DFT results

formula, symmetry, functional, remark, E_form [eV per atom], experiment
monoclinic CdSnSTe, P2/m, PET-OMAD-S (machine-learned potential), -, -0.35, -
Al4GaAs5, I-4, DFT-PBEsol, -, -0.41, -
rhombohedral Sr8AuN4, R-3m, DFT-PBEsol, -, -0.65, -
PbSnZnSe3, I4mm, PBEsol+SOC, doubtful: it includes the strain energy of another functional's geometry, -0.36, -
monoclinic CaIr2In2, P21/m, DFT-r2SCAN, -, -0.36, -
Cu3Sb, P63/mmc, DFT-r2SCAN, -, 0.08, Cu3Sb (phase not stated): formation enthalpy = -2.5 kcal/mol (298 K)
rhombohedral LaPdCuZn, R3m, DFT-HSE06, -, -0.57, -
trigonal Ge3SSe5, P31m, r²SCAN+D3(BJ), -, -0.20, -
monoclinic Cu2GeSe3, Cm, DFT-r2SCAN, -, -0.23, "Cu2GeSe3 (Cc): formation enthalpy = -173.9 kJ/mol (powder, 298 K, EMF with a solid Cu+ electrolyte)"
hexagonal Pt2Co3In3, P-62m, optPBE-vdW, doubtful: it includes the strain energy of another functional's geometry, 0.01, -
rhombohedral TlAgMnSnI6, R3, DFT (LDA), -, -0.80, -
tetragonal Hf2Ir2Co2InPb, P-4m2, PET-OMat-S (machine-learned potential), -, -0.33, -
AgNi3Cu3Al, R3m, MACE-MPA-0 (machine-learned potential), -, -0.04, -
tetragonal Ir2Ni4Ga2C, P4/mmm, DFT-PBEsol, -, -0.21, -
tetragonal Li8Sn, I4/mmm, PET-OMat-S (machine-learned potential), -, -0.18, -
CsHfCl3, P63/mmc, DFT-r2SCAN, -, -1.82, -
tetragonal Ta5W4Al, P4/mmm, DFT-r2SCAN, -, -0.13, -
rhombohedral Mn7S2Te5, R3m, MACE-MPA-0 (machine-learned potential), -, -0.21, -
In3AlAs2Sb2, P-4m2, DFT-r2SCAN, -, -0.32, -
tetragonal MgIn2Se4, P-42m, MS-B86bl, -, -0.73, -
monoclinic CrPS2, C2/m, DFT-PBEsol, doubtful: it relaxed to a cell whose proportions differ from the given one's by over 8%, -0.18, -
CoCu4Al5, C2/m, MACE-MPA-0 (machine-learned potential), -, -0.27, -
monoclinic LaLuCl2Br4, C2, rev-vdW-DF2, -, -2.25, -
NbPtS2Se2, Cm, optB88-vdW, doubtful: it includes the strain energy of another functional's geometry, -0.70, -
hexagonal LuIrAl, P-62m, SevenNet-l3i5 (machine-learned potential), doubtful: it relaxed to a cell whose proportions differ from the given one's by over 8%, -1.00, -
orthorhombic LiHgBi, Cmcm, OFR2, doubtful: it includes the strain energy of another functional's geometry, -0.18, -
portlandite CaH2O2, -, RPA@r²SCAN, -, -2.02, formation enthalpy = -234.8 kcal/mol (298 K)
orthorhombic Hg3CdS4, Amm2, DFT-PBEsol, -, -0.28, -
orthorhombic Ti2PtSiGe, Immm, DFT-PBEsol, -, -0.85, -
orthorhombic TaWMo4RhIr, Pmm2, SOGGA, doubtful: it includes the strain energy of another functional's geometry, -0.09, -
tetragonal V5IrSi2, P-4m2, DFT-r2SCAN, -, -0.65, -
monoclinic Hf2Ir3Ni4, C2/m, DFT (LDA), doubtful: it includes the strain energy of another functional's geometry, -0.36, -